DFT results

When WC-type NNb (No. 187) is calculated with PET-OMat-S (machine-learned potential), the lowest optical phonon frequency at Γ (imaginary shown as negative) is 519.0 1/cm. When FeMn3Si4 (No. 146) (+2% strain along [0001], no Poisson relaxation) is calculated with PBE, the net magnetic moment μ is 0.37 μ_B/atom. We ran PBE on ZrS2 (P63mc) and found that its electron effective mass m* is 0.66 m_0. When Hf2N4NbTi (No. 47) (biaxial ε∥ = +2%, (100) plane) is calculated with PBEsol, the mean atomic volume is 11.0 A^3/atom. We ran PBE on Cs2TiPAs (Immm) and found that its mean atomic volume is 51.0 A^3/atom. We ran PBEsol on Ni3Sn4 (No. 12) (uniaxial [001] strain of -1.5%) and found that its longest Ni bond length in the first coordination shell is 2.734 Å and its mean transverse normal strain is 0.505 %. When BiFe3GaY (No. 187) is calculated with SevenNet-l3i5 (machine-learned potential) (remark: not the ground state), the isotropic shear modulus μ (Hill approximation) is 25.25 GPa, the isotropic Young's modulus in the Voigt–Reuss–Hill (VRH) scheme is 68.60 GPa, the C11 is 104.6 GPa, the C12 is 72.23 GPa, the C13 is 48.26 GPa and the C33 is 189.8 GPa. We ran PBE on O6RuSr2Ti (No. 123) (keeping the Sr2HfRuO6 lattice) and found that its mean NN distance is 2.185 Å and its average of the 6 shortest interatomic distances from the Ti site is 2.015 Å. When BaAl4 (I4/mmm) (+3% biaxial strain in the (001) plane) is calculated with PBEsol, the density of states within about 0.2 eV of the Fermi energy is 0.331 states/eV per atom, the E(ε) − E(0) is 11.28 meV/atom and the average in-plane stress (σxx + σyy)/2 (tensile > 0) is 2.286 GPa. When BaSi4Sr (No. 10) is calculated with PET-MAD-S 1.6 (machine-learned potential), the bulk modulus B0 is 51 GPa. We ran PBEsol on CrMn2Si (No. 225) and found that its enthalpy of formation is -0.41 eV/atom. When Li2PdH4 (I4/mmm) is calculated with PBEsol, the lowest optical phonon frequency at Γ (imaginary shown as negative) is 231.0 1/cm. When CdClHSe (No. 186) is calculated with PET-OMat-S (machine-learned potential), the mean atomic volume is 25.0 A^3/atom. When AgAl (No. 6) (biaxial ε∥ = -1.5%, (001) plane) is calculated with PET-OMAD-S (machine-learned potential), the E(ε) − E(0) is 3.395 meV/atom and the average in-plane stress (σxx + σyy)/2 (tensile > 0) is -2.398 GPa. We ran LDA on Al3Mn (No. 221) and found that its net magnetic moment μ is 0.48 μ_B/atom. We ran LDA on Si3Sn5 (No. 215) and found that its mean atomic volume is 27.5 A^3/atom. We ran PBEsol on NaCl-type INa and found that its mean atomic volume is 32.7 A^3/atom. In the lab, it shows a volume of 33.90 Å³/atom (diffraction). We ran PW91 on Cd3In (No. 71) (uniaxial [100] strain of -1.6%) and found that its density of states within about 0.2 eV of the Fermi energy is 0.322 states/eV per atom and its mean magnitude of the group velocity on the Fermi surface is 12.39 10⁵ m/s. When a sheet of WS2 (-1% biaxial strain in its plane) is calculated with r²SCAN, the CBM depth below vacuum is 3.84 eV. We ran MACE-MPA-0 (machine-learned potential) on Mo2Ni (P-3m1) (remark: doubtful: the cell is unstable against strain in DFT) and found that its C11 is 194.0 GPa, its C12 is 232.8 GPa, its C13 is 117.8 GPa, its C33 is 301.8 GPa and its C44 is -159.5 GPa. We ran CHGNet 0.3.0 (machine-learned potential) on Ni2GeSi (P21/m) (+2.4% uniaxial strain along [100], other dimensions held) and found that its E(ε) − E(0) is 3.895 meV/atom and its tension-positive uniaxial stress is 3.853 GPa. When Hg7MgO8 (No. 156) is calculated with SevenNet-0 (machine-learned potential) (remark: without LO-TO splitting), the highest phonon wavenumber at q = 0 (without LO–TO splitting) is 509 1/cm. When Ga5AlSb6 (P31m) is calculated with PET-OMat-S (machine-learned potential), the C44 is 23.96 GPa, the isotropic Poisson ratio (VRH) is 0.242, the empirical Vickers hardness estimate is 4.165 GPa, the polycrystalline P-wave velocity is 3.992 km/s, the vt (polycrystal) is 2.328 km/s and the Debye characteristic temperature from elastic data is 247.2 K. When Mg2GeSiO6 (Cc) is calculated with SevenNet-l3i5 (machine-learned potential), the isotropic shear modulus μ (Hill approximation) is 51.82 GPa, the isotropic Young's modulus in the Voigt–Reuss–Hill (VRH) scheme is 131.7 GPa, the isotropic Poisson ratio (VRH) is 0.271, the polycrystalline P-wave velocity is 6.897 km/s, the vt (polycrystal) is 3.865 km/s and the Debye characteristic temperature from elastic data is 563.5 K.